Calculated properties

| formula | symmetry | system | theory | remark | result | experiment |
|---|---|---|---|---|---|---|
| Zr3S3Se2Te | P3m1, No. 156 | -2.4% biaxial strain parallel to (0001), zero out-of-plane strain | r2SCAN+D3(BJ) | without LO-TO splitting | highest zone-center phonon 351 cm⁻¹ | - |
| GeBi2Te4 | R-3m, No. 166 | [1-100] axis strained uniaxially by -1.2% | r2SCAN+rVV10 | - | volume 32.4 Å³ per atom | unstrained GeBi2Te4 (R-3m): volume = 29.61 Å³/atom (diffraction) |
| ScIn2GaO6 | P-6m2, No. 187 | - | DFT (PBEsol) | - | shear modulus (Hill average) 67.23 GPa; Young's modulus (Hill average) 178.7 GPa; elastic constant C11 267.9 GPa; elastic constant C12 160.5 GPa; elastic constant C13 113.8 GPa | - |
| CoAsS4 | C2/m, No. 12 | - | r2SCAN+rVV10 | without LO-TO splitting | highest zone-center phonon 393 cm⁻¹ | - |
| Ga3AlN3As | Pm, No. 6 | - | r2SCAN meta-GGA | - | lattice constant a 5.480 Å; lattice constant b 3.348 Å; lattice constant c 5.909 Å; density 5.409 g/cm³; mean distance to the nearest neighbour 1.997 Å; β of the conventional cell 91.31 ° | - |
| Li2CrOCl5 | Cm, No. 8 | - | HSE06 hybrid DFT | - | magnetic moment 0.11 μB per atom | - |
| Ruddlesden-Popper K3Zn2F7 | - | - | r2SCAN meta-GGA | - | lowest optical phonon at the zone centre (negative if imaginary) 64.82 cm⁻¹; mean electronic relative permittivity 2.165; long-wavelength refractive index (mean over directions) 1.471; birefringence (extraordinary less ordinary index) -0.007 | - |
| YNiAl2 | P4/mmm, No. 123 | - | r2SCAN meta-GGA | - | volume 17.7 Å³ per atom | - |
| Ba2AuCu | P4/mmm, No. 123 | - | rev-vdW-DF2 | - | density of states within about 0.2 eV of the Fermi level 0.901 states/eV per atom | - |
| Rb3Ag2AuCl6 | C2/m, No. 12 | - | HSE06 hybrid DFT | - | volume 43.9 Å³ per atom | - |
| Ag4SrPbO4 | C2, No. 5 | - | r2SCAN meta-GGA | - | calculated band gap 2.14 eV | - |
| AgBi3S6 | P-1, No. 2 | [010] axis strained uniaxially by +0.8% | r2SCAN meta-GGA | - | longest distance from S to its first shell of neighbours 3.055 Å; mean transverse strain -0.374 % | - |